{"formula": "C49 HfGe₂", "case": "uniaxial strain ε = -3% along [100]", "experimental value": "unstrained HfGe2 (Cmcm): volume 18.03 Å³/atom (diffraction)", "xc": "GGA-PBEsol", "volume [Å³/atom]": 17.3}
{"formula": "SiTe2", "sg": "I4/mcm", "xc": "PBEsol+D3(BJ)+SOC", "remark": "doubtful: the gap is so narrow that the bands may be inverted", "hole mass (harmonic mean over directions) [m_e]": 1.452}
{"formula": "RhCoH₆", "sg": "R3̄, rhombohedral", "xc": "r²SCAN", "formation energy [eV/atom]": 0.19}
{"formula": "Ag2CuInS4", "sg": "I-42m", "xc": "PET-OMat-S (machine-learned potential)", "elastic constant C44 [GPa]": 20.33, "Poisson's ratio (Hill average)": 0.400, "longitudinal speed of sound in a polycrystal [km/s]": 4.041, "transverse speed of sound in a polycrystal [km/s]": 1.651, "elastic Debye temperature [K]": 197.2}